Computed values

Ti2Pt3 in C2/m by r2SCAN meta-GGA -> lattice constant a 8.740 Å, unit cell dimension b 3.895 Å, cell parameter along the c axis 6.118 Å, D_calc 14.72 g/cc, ⟨dNN⟩ 2.680 Å, β (conventional cell) 132.5 degrees
MgLaCu2 in Fm-3m, #225, under biaxial strain of +1.2% in the (111) plane by DFT (PBEsol) (remark: without LO-TO splitting) -> ω_max(Γ) 228 cm-1
scandium niobate in I41/amd, #141, constrained to the ScVO4 lattice by DFT (PBEsol) -> computed band-gap energy 3.57 eV [measured: unstrained ScNbO4 (monoclinic wolframite-type, P2/c): band gap 4.8 eV (powder, UV-vis diffuse reflectance)]
NaSrTlCl6 in P312, #149 by MACE-MPA-0 (machine-learned potential) -> elastic stiffness constant C44 2.74 GPa, Hill-averaged Poisson ratio 0.357, polycrystalline longitudinal sound velocity 2.543 km s⁻¹, vt (polycrystal) 1.200 km s⁻¹, elastic-constant Debye temperature TD 128.0 K